Calculations on LiSiB (Pnma) with r2SCAN meta-GGA yield a volume of 10.6 A^3/atom.
Calculations on InGaSeS2 (P-3m1) with HSE06+D3 yield a volume of 22.7 A^3/atom.
Calculations on Cs3HgCl5 (I4/mcm) with r2SCAN+rVV10 yield a volume of 34.5 A^3/atom.
With r2SCAN+rVV10, we obtain for RhAsSe (P213) a volume of 17.5 A^3/atom.
Calculations on TaRh6In5 (P2/m) with r2SCAN meta-GGA yield a volume of 16.4 A^3/atom.
With DFT (PBEsol), we obtain for CsBa2La11Cu20Au4 (R-3m) a volume of 23.3 A^3/atom.
Calculations on Cu4(SeO3)(SeO4)3 (Pm) with r2SCAN+U+rVV10 yield a volume of 12.5 A^3/atom.
Calculations on ScZrFeAl3 (R3m) with r2SCAN meta-GGA yield a volume of 17.0 A^3/atom.
With r2SCAN meta-GGA, we obtain for Ba2CeYTi2N6 (Cc) a volume of 16.8 A^3/atom.
Calculations on thallium molybdate (C2) with r2SCAN meta-GGA yield a volume of 19.5 A^3/atom. As measured, Tl2MoO4 (P-3m1) has a volume of 19.68 Å³/atom (350 K, diffraction).
With r2SCAN+rVV10, we obtain for Co2Sn3Te3 (P2_1/c) a volume of 23.6 A^3/atom.
With r2SCAN meta-GGA, we obtain for LiMgPtAl (F-43m) a volume of 14.9 A^3/atom.
With r2SCAN meta-GGA, we obtain for Ce11BiO24 (P2/m) a volume of 13.4 A^3/atom.
With r2SCAN meta-GGA, we obtain for Li5BiMgSn5O16 (C2221) a volume of 12.0 A^3/atom.
Calculations on ScTi3O8 (P-1) with r2SCAN+U yield a volume of 12.0 A^3/atom.
With r2SCAN+D4, we obtain for SbSiTe3 (R-3) a volume of 32.8 A^3/atom.
With r2SCAN+rVV10, we obtain for CsRhTe2 (R-3m) a volume of 30.4 A^3/atom.
With r2SCAN meta-GGA, we obtain for Mn5FeCo6 (Cmmm) a volume of 11.5 A^3/atom.
With r2SCAN meta-GGA, we obtain for AgUO2(BO3) (Pbcm) a volume of 13.5 A^3/atom.
Calculations on InGaO3 (R-3) with r2SCAN meta-GGA yield a volume of 11.1 A^3/atom. In the lab, InGaO3 (P63/mmc) shows a volume of 11.42 Å³/atom (diffraction).
Calculations on MgAl6GeP8 (Pmn2_1) with r2SCAN meta-GGA yield a volume of 20.9 A^3/atom.
Calculations on ordered LaGe0.5Si0.5 (P2_1/m) with r2SCAN meta-GGA yield a volume of 26.5 A^3/atom.
With r2SCAN meta-GGA, we obtain for ScVO4 (P2/c) a volume of 10.2 A^3/atom. In the lab, ScVO4 (I41/amd) shows a volume of 11.72 Å³/atom (diffraction).
With r2SCAN+U, we obtain for Fe2Mo3O12 (P21/c) a volume of 16.3 A^3/atom.